First-principles data

D019 MoIr$_3$, +0.75% equibiaxial strain in (0001) by PET-OMat-S (machine-learned potential) => volume per atom 14.8 A^3/atom; vs experimental value: unstrained MoIr3 (P63/mmc): volume 14.29 Å³/atom (diffraction)
Pd-Ag compound Pd$_3$Ag [Pm$\bar{3}$m], -2.25% equibiaxial strain in (001) by MACE-MPA-0 (machine-learned potential) => volume per atom 15.7 A^3/atom